DFT results

RhSi3As2 (P1), Pd substituting for Rh (site 2 of 2), 1 in 6
functional: r2SCAN
calculated max. energy gap near E_F: 0.213 eV
calculated gap between the highest occupied and lowest unoccupied levels: 0.000 eV

Ge3Si (C2)
functional: MS1
calculated max. energy gap near E_F: 0.880 eV
calculated gap between the highest occupied and lowest unoccupied levels: 0.880 eV

O11SrTa4 (P6322, #182), Fe-for-Ta substitution (Fe_{Ta}) (site 2 of 2), 1 in 8
functional: PBEsol
calculated max. energy gap near E_F: 0.706 eV
calculated gap between the highest occupied and lowest unoccupied levels: 0.706 eV

Cu2MgS3SeSi (Cm, #8)
functional: evGW@r²SCAN
calculated max. energy gap near E_F: 2.562 eV
calculated gap between the highest occupied and lowest unoccupied levels: 2.562 eV

GeO4Si (P-421m, #113), neutral Si-on-Ge antisite (Si_{Ge}), 24-atom cell
functional: PBEsol+D3
calculated max. energy gap near E_F: 3.205 eV
calculated gap between the highest occupied and lowest unoccupied levels: 3.205 eV

Ba2BiKO5 (Immm, #71), P-for-O substitution (P_{O}) (next to 1 Bi), 1 in 20
functional: HSE06
calculated max. energy gap near E_F: 1.609 eV
calculated gap between the highest occupied and lowest unoccupied levels: 1.609 eV
total spin magnetic moment of the cell: 1 μ_B
largest atomic spin magnetic moment: 0.541 μ_B

CsH2N (P1)
functional: SCAN+rVV10
calculated max. energy gap near E_F: 2.203 eV
calculated gap between the highest occupied and lowest unoccupied levels: 2.203 eV

Cs2CdSnCl6 (Fm-3m), Br substituting for Cl, 1 in 18
functional: r²SCAN+D3(BJ)
calculated max. energy gap near E_F: 2.071 eV
calculated gap between the highest occupied and lowest unoccupied levels: 2.071 eV

PdTe2O5 (C2/c)
functional: HSE06
calculated max. energy gap near E_F: 2.743 eV
calculated gap between the highest occupied and lowest unoccupied levels: 2.743 eV

As6BiK3Se12 (P-3, #147)
functional: DD-PBE0
calculated max. energy gap near E_F: 2.276 eV
calculated gap between the highest occupied and lowest unoccupied levels: 2.276 eV

CdKN3O6 (R3, #146)
functional: EV93
calculated max. energy gap near E_F: 2.522 eV
calculated gap between the highest occupied and lowest unoccupied levels: 2.522 eV

Ta2O5 (Cmcm), neutral O vacancy (site 2 of 3), 42-atom cell
functional: HSE06
calculated max. energy gap near E_F: 4.491 eV
calculated gap between the highest occupied and lowest unoccupied levels: 0.049 eV
lab value: undoped Ta2O5 (Amm2): band gap = 4.0 eV (powder, diffuse reflectance)